{"compound": "ordered YSn0.75Si1.25", "space_group": "#5", "method": "optPBE-vdW", "formation energy per atom [eV/atom]": -0.38}
{"compound": "ReW2S2Se4", "space_group": "#156", "method": "rev-vdW-DF2", "formation energy per atom [eV/atom]": -0.48}
{"compound": "Ni3Co", "space_group": "#194", "system": "+1.2% biaxial strain in the (0001) plane", "method": "DFT-r2SCAN", "net magnetic moment μ [μB per atom]": 1.06, "measured": "unstrained Co0.25Ni0.75 (alloy, fcc, Fm-3m): saturation moment per atom 0.876 μB (298 K)"}
{"compound": "BaCa3Mg4Bi4H4", "space_group": "#107", "method": "DFT-PBEsol", "remark": "without LO-TO splitting", "highest optical phonon frequency at Γ [1/cm]": 885}
{"compound": "Ge5Si4C", "space_group": "#44", "system": "at 5 GPa", "method": "DFT-r2SCAN", "electronic DOS in a window of about ±0.2 eV centered on the Fermi energy [states/eV per atom]": 0.036}
{"compound": "Co5In2Ni", "space_group": "#160", "system": "+2% biaxial strain in the (10-10) plane", "method": "HISS", "remark": "doubtful: the cells may be in different spin or electronic states, so their differences needn't come from the stated change", "electronic DOS in a window of about ±0.2 eV centered on the Fermi energy [states/eV per atom]": 0.192, "spin polarization P close to the Fermi level [%]": 6.97, "max. atomic spin moment ms [μ_B]": 2.364}
{"compound": "Rb3KCu2As2", "space_group": "#6", "method": "DD-PBE0", "computed bandgap [eV]": 1.77}
{"compound": "Sr4In4AsP3", "space_group": "#6", "method": "SG4", "remark": "doubtful: it includes the strain energy of another functional's geometry", "formation energy per atom [eV/atom]": -0.70}
{"compound": "Cu5Hg2Al", "space_group": "#139", "method": "r2SCAN+SOC", "volume per atom [Å³/atom]": 14.0}
{"compound": "MgSc2S4 (magnesium scandium sulfide)", "space_group": "#166", "system": "+3.6% shear strain between [11-20] and [1-100]", "method": "r2SCAN+D3(BJ)", "average nearest-neighbor distance [Å]": 2.415, "shortest S–neighbor distance in the first coordination shell [Å]": 2.341, "maximum distance from S to its first-shell neighbors [Å]": 2.474}
{"compound": "K2NiF4-type Sr2FeO4", "system": "spins up-up-down-down", "method": "WC", "remark": "doubtful", "energy relative to the FM-initialized state [meV per Fe atom]": 97.26}
{"compound": "Cd2InBiO6", "space_group": "#146", "method": "r2SCAN0", "computed bandgap [eV]": 2.43}
{"compound": "Ti2InN MAX phase", "system": "+1.5% biaxial strain in the (0001) plane", "method": "DFT-r2SCAN", "electronic DOS in a window of about ±0.2 eV centered on the Fermi energy [states/eV per atom]": 0.612, "E(ε) − E(0) [meV/atom]": 4.197, "mean biaxial stress (tension positive) [GPa]": 2.833}
{"compound": "KCN5O2", "space_group": "#9", "method": "PET-MAD-S 1.6 (machine-learned potential)", "volume per atom [Å³/atom]": 14.1}
{"compound": "Hg2Cd2SeTe3", "space_group": "P3m1", "method": "MACE-MPA-0 (machine-learned potential)", "formation energy per atom [eV/atom]": -0.34}
{"compound": "Bi (bismuth)", "space_group": "#62", "method": "DFT-PBEsol", "volume per atom [Å³/atom]": 33.2, "measured": "Bi (R-3m): volume 35.38 Å³/atom (diffraction)"}
{"compound": "cubic Hf3N4", "space_group": "I-43d", "system": "-2.4% uniaxial strain along [111]", "method": "DFT-r2SCAN", "volume per atom [Å³/atom]": 10.7, "measured": "unstrained Hf3N4 (I-43d): volume 10.75 Å³/atom (diffraction)"}
{"compound": "CsAcSe2", "space_group": "#194", "method": "DFT-r2SCAN", "volume per atom [Å³/atom]": 38.9}
{"compound": "chalcopyrite zinc silicon phosphide", "system": "-1.6% biaxial strain in the (110) plane", "method": "DFT-r2SCAN", "computed bandgap [eV]": 1.35, "measured": "unstrained ZnSiP2 (chalcopyrite, I-42d): band gap 2.1 eV"}
{"compound": "YCrCo6", "space_group": "#123", "method": "DFT-r2SCAN", "remark": "doubtful", "formation energy per atom [eV/atom]": 0.21}
{"compound": "A15 Mo3Sn", "method": "r2SCAN+SOC", "electronic DOS in a window of about ±0.2 eV centered on the Fermi energy [states/eV per atom]": 0.556}
{"compound": "NaCl-type mercuric selenide", "system": "started as rocksalt", "method": "PET-OMat-S (machine-learned potential)", "volume per atom [Å³/atom]": 24.5, "measured": "HgSe (F-43m): volume 28.07 Å³/atom (diffraction)"}
{"compound": "CdSnMg2O4", "space_group": "#25", "method": "DFT-HSE06", "computed minimum direct energy gap [eV]": 2.018, "50th-percentile optical transition energy [eV]": 5.574}
{"compound": "ZrWMn4", "space_group": "#216", "method": "r2SCAN-L", "volume per atom [Å³/atom]": 13.2}